Compound & Space group & Method & Modulus of rigidity (G) [GPa] & Elastic modulus [GPa] & observed \\
\hline
BaMn2O3 & Immm & r²SCAN & 49 & 130 & - \\
HoMgNi & Cmcm & r²SCAN & 30 & 78 & - \\
YRhSi$_{2}$ & Cmcm & r²SCAN & 42 & 114 & - \\
Pr$_{2}$HgO$_{2}$ & I4/mmm & r²SCAN & 26 & 70 & - \\
NiRhAs & Pnma & r²SCAN & 53 & 146 & - \\
AcGe$_{2}$ & I4$_{1}$/amd & r²SCAN & 20 & 55 & - \\
LiCaSb & F$\bar{4}$3m & r2SCAN+rVV10 & 29 & 69 & - \\
CaCu$_{4}$Sn$_{2}$ & I4/mcm & r²SCAN & 33 & 88 & - \\
BiMnVO$_{5}$ & P$\bar{1}$ & r2SCAN+U & 30 & 76 & - \\
Lu8Y7MoO18(O2)7 & Cm & r²SCAN & 53 & 143 & - \\
CaCu5-type LaNi$_{5}$ & P6/mmm & r²SCAN & 63 & 165 & shear modulus 59.2 GPa (ultrasound), Young's modulus 162.8 GPa (0 K, resonant ultrasound) \\
Zr$_{4}$AsTe$_{5}$ & C2/m & r2SCAN+rVV10 & 38 & 94 & - \\